| Formula | Space group | System | measured | Functional | Relative permittivity ε_r (electronic contribution, averaged over directions) | Orientationally averaged refractive index in the long-wavelength limit | Double refraction (n_e − n_o) |
|---|---|---|---|---|---|---|---|
| CsBr | No. 221 | same cell size and shape as CsCl | unstrained CsBr (Pm-3m): electronic permittivity 2.87, refractive index 1.709 (at 500 nm, 300 K) | GGA-PBEsol | 3.501 | 1.871 | 0.000 |